Calculations on CoV10 (C2/m) with r2SCAN yield a calculated band gap of 0.00 eV.
With HSE06, we obtain for Mn2SrCs3Cl9 (P-3m1) a calculated band gap of 5.82 eV.
Calculations on C16H12CdN10S2 (P-1) with HSE06 yield a calculated band gap of 4.15 eV.
With HSE06, we obtain for CsI3 (Pnma) a calculated band gap of 2.66 eV. Measurements on it find a band gap of 1.79 eV (single crystal).